HSE gives HfCoZn (Cmcm) (-0.75% uniaxial strain along [100]) a mean atomic volume of 14.9 Å³/atom.

PET-OMat-S (machine-learned potential) gives AcSCl (F-43m) (+0.5% biaxial strain in the (111) plane) a lowest optical-branch frequency at the BZ center (negative for an imaginary mode) of 141.5 cm⁻¹.

HSE gives AgCa2LiCl6 (R3) a calculated band gap E_g of 5.29 eV.

HSE gives Mo5RuPtAl (Pmm2) a mean atomic volume of 14.9 Å³/atom.

When unstrained ZnS (16-layer polytype, P63mc) is measured, the volume is 19.78 Å³/atom (diffraction). r²SCAN predicts that ZnS (P3m1) (biaxially strained by -2% in the (11-20) plane) has a mean atomic volume of 19.1 Å³/atom.

r2SCAN+SOC predicts that PdIrY2C (P4/mmm) has a ΔH_f of -0.79 eV atom⁻¹.

r²SCAN predicts that PdSrH6 (R-3m) has a cell length a of 4.828 Å, a unit-cell parameter c of 12.33 Å, a D_calc of 4.005 g/cm^3, an average nearest-neighbour interatomic distance of 1.750 Å, a d_min(H–first shell) of 1.618 Å and a longest H bond length in the first coordination shell of 1.618 Å.

PBEsol0 gives Na2TeO4 (I4/mmm) a calculated direct gap E_g,dir of 4.543 eV.

optB88-vdW gives MgCs2Cl4 (I4/mmm) (lattice fixed to that of Cs2CdCl4) a calculated band gap E_g of 4.55 eV.

PET-OMat-S (machine-learned potential) predicts that AlScN2 (P2/m) has a mean atomic volume of 10.1 Å³/atom.

HSE12s predicts that Pb5SnSiC (I-4) has a mean density of states in a window of roughly ±0.4 eV centred on E_F of 0.180 states/eV per atom.

r²SCAN gives SnHfO4 (Cmmm) (biaxially strained by -2.25% in the (100) plane, cell otherwise fixed) (remark: doubtful: two programs disagree under PBEsol) a longest O bond length in the first coordination shell of 2.053 Å.